Simulation summary

In the lab, In2O3 (R-3c) shows a band gap of 3.0 eV (corundum type, approximate). At the DFT-HSE06 level, rhombohedral indium oxide shows a calculated widest band gap in the vicinity of the Fermi level of 2.780 eV and a calculated energy gap between occupied and unoccupied states of 2.780 eV.
According to mBJ, a Se atom occupying a P lattice site (Se_P) (site 1 of 2) in tetragonal Al4P2AsSb (space group I-4) (1 in 8) (remark: doubtful) has a cell spin magnetic moment of 0.000 μB and a largest atomic spin magnetic moment of 0.000 μB.
According to PET-OMat-S (machine-learned potential), the (10-11) surface plane of hexagonal Ni6VGe6 (space group P6/mmm) (11.3 Å film) has a surface energy γ of 1.2 J/m^2.
At the HISS level, the (101) surface plane of tetragonal ZnRh5Mo4 (space group P4/mmm) (5.4 Å film) shows a vacuum work function of 4.1 eV.
According to DFT-PBEsol, a neutral Tc vacancy in Rb2TcCl6 (space group Fm-3m) (36-atom cell, from the pure elements) has an energy of formation of 5.4 eV.
At the DFT-r2SCAN level, a neutral S vacancy (V_S) in tetragonal Tl6SBr4 (space group P4/mnc) (44-atom cell) shows an avg. 1NN radial relaxation around the defect (+ outward, − inward) of -0.216 Å and a maximum displacement of a host atom from its unrelaxed position of 0.286 Å.
According to HSE12s+SOC, a Zn atom occupying a Li lattice site (Zn_Li) in cubic Nb4LaLi3O12 (space group Im-3) (1 in 6) has a mean density of states in a window of roughly ±0.4 eV centred on EF of 0.197 states/eV per atom.
According to DFT-r2SCAN, a Se atom occupying a P lattice site (Se_P) (next to 4 In) in monoclinic AlIn7P2Sb6 (space group Pm) (1 in 4) has a unit cell dimension a of 8.992 Å, a cell length b of 4.538 Å, a lattice constant c of 12.73 Å, a mean dopant–neighbour distance over the 4 closest atoms of 2.815 Å and a relative variation of the volume per atom of 1.675 %.
At the r2SCAN+SOC level, the (11-20) surface plane of hexagonal ZnLaSi (space group P-6m2) (10.4 Å film) shows a surface energy γ of 1.4 J/m^2.
According to MACE-MPA-0 (machine-learned potential), a neutral Hf vacancy in HfZrAl4 (space group F-43m) (24-atom cell, from the pure elements) has an energy of formation of 2.6 eV.
According to GAM, a P atom occupying a S lattice site (P_S) (4-fold site) in rhombohedral Pd3S8 (space group R-3) (1 in 24) (remark: doubtful: it includes the strain energy of another functional's geometry) has a substitution energy E_sub of -0.1 eV.
At the DFT (LDA) level, a Br atom occupying a S lattice site (Br_S) (next to 1 Zn) in rhombohedral In2Zn2S5 (space group R3m) (1 in 20) shows a calculated energy gap between occupied and unoccupied states of 0.000 eV.
At the r2SCAN+rVV10 level, the (010) surface plane of orthorhombic Cu2NiSc3 (space group Cmmm) (13.4 Å film) shows a mean density of states in a window of roughly ±0.2 eV centred on EF of 0.769 states/eV per atom.
At the HSE12s level, In substituting for Al in AuAl (space group P-6m2) (3.7% In) shows a mean density of states in a window of roughly ±0.4 eV centred on EF of 0.262 states/eV per atom.
Experimentally, TaBiBa2O6 (R-3) has a band gap of 3.2 eV (film, 40 nm, optical absorption). At the DFT-HSE06 level, an Y atom occupying a Ta lattice site (Y_Ta) in rhombohedral TaBiBa2O6 (1 in 4) shows a calculated widest band gap in the vicinity of the Fermi level of 2.192 eV, a calculated energy gap between occupied and unoccupied states of 0.000 eV and a largest atomic spin magnetic moment of 0.179 μB.
In the lab, SrGa2B2O7 (Cmcm) shows a = 11.726, b = 8.374, c = 5.706 Å (diffraction, on the paper's own axes). At the DFT-HSE06 level, SrGa2B2O7 (space group Cmcm) shows a unit cell dimension a of 11.75 Å, a cell length b of 8.361 Å and a lattice constant c of 5.744 Å.
According to DFT-r2SCAN, a neutral Ni vacancy (V_Ni) in monoclinic Sn2NiCa2 (space group C2/m) (30-atom cell, from the pure elements) has an energy of formation of 0.9 eV.
At the MS-B86bl level, the neutral H interstitial (H_i) in tetragonal perovskite NbSrO3 (space group I4/mcm) (30-atom cell, from the pure elements) (remark: doubtful: it includes the strain energy of another functional's geometry) shows an energy of formation of 1.3 eV.
According to DFT-PBEsol, a neutral Se vacancy (V_Se) (5-fold site) in cubic ZrCa6Se8 (space group Fm-3m) (30-atom cell) (remark: doubtful: the moment doesn't fit the electron count, so bands are partly filled on this k-mesh) has a cell spin magnetic moment of 1.51 μB and a largest atomic spin magnetic moment of 0.179 μB.
According to DFT-PBEsol, an O atom occupying a N lattice site (O_N) in hexagonal GaInHf4N2 (space group P-6m2) (1 in 8) has a mean density of states in a window of roughly ±0.4 eV centred on EF of 0.340 states/eV per atom.
According to PET-OMat-S (machine-learned potential), tetragonal MnMoNbTa (space group P4mm) has an elastic constant C44 of 53.48 GPa, a Poisson's ratio from the Hill-averaged bulk and shear moduli of 0.349, an isotropic aggregate VP of 5.297 km/s, a transverse sound velocity vt of the polycrystalline aggregate of 2.552 km/s and an elastic Debye temperature θD of 340.9 K.
At the DFT-PBEsol level, the (100) surface plane of tetragonal TiHfSi (space group P4/nmm) (11.2 Å film) shows a vacuum work function of 3.9 eV.
According to DFT-PBEsol, a Na atom occupying a Ti lattice site (Na_Ti) in cubic Al16Ir7Ti6 (space group Fm-3m) (1 in 6) has a mean density of states in a window of roughly ±0.4 eV centred on EF of 0.593 states/eV per atom.
According to DFT-PBEsol, a neutral Ga vacancy (V_Ga) (next to 2 P and 2 Sb) in rhombohedral Ga8P5Sb3 (space group R3) (32-atom cell, from the pure elements) has an energy of formation of 1.5 eV.
According to DFT-PBEsol, the (010) surface plane of monoclinic Cd2P3I (space group C2/c) (4.6 Å film) has an ionisation energy of 4.3 eV.
According to DFT (LDA), a Mo atom occupying a Mg lattice site (Mo_Mg) (4-fold site) in low-pressure magnesium boron nitride (1 in 24) has a calculated widest band gap in the vicinity of the Fermi level of 0.366 eV and a calculated energy gap between occupied and unoccupied states of 0.366 eV.
At the DFT-r2SCAN level, a two-dimensional structure of HfSSe shows a unit cell dimension a of 3.711 Å, a cell length b of 6.419 Å and a vertical height h between the lowest and highest atoms of 3.192 Å.
At the HSE12 level, a film, in (100) orientation, of MnNaRb2F6 (about 12 Å thick, with Cl for the outermost F) shows a calculated band gap of 2.6 eV.
According to DFT-r2SCAN, a Sb atom occupying a S lattice site (Sb_S) in orthorhombic Y2SSe2 (space group Cmcm) (1 in 6) (remark: doubtful) has a cell spin magnetic moment of 0.333 μB and a largest atomic spin magnetic moment of 0.118 μB.
At the DFT-r2SCAN level, a neutral vanadium vacancy (Vac_V) (next to 4 Cr and 4 Ru) in orthorhombic RuCr3V4 (space group Pmmm) (32-atom cell, from the pure elements) shows an energy of formation of 3.9 eV.
At the DFT-PBEsol level, a neutral Al vacancy (V_Al) (11-fold site) in tetragonal Al5CoNb (space group P4/mmm) (28-atom cell, from the pure elements) (remark: doubtful) shows an energy of formation of 1.7 eV.
At the GW (G₀W₀@r2SCAN) level, a two-dimensional structure of hexagonal In2TeSe (space group P6_3mc) (1 layer) shows a calculated band gap of 2.6 eV.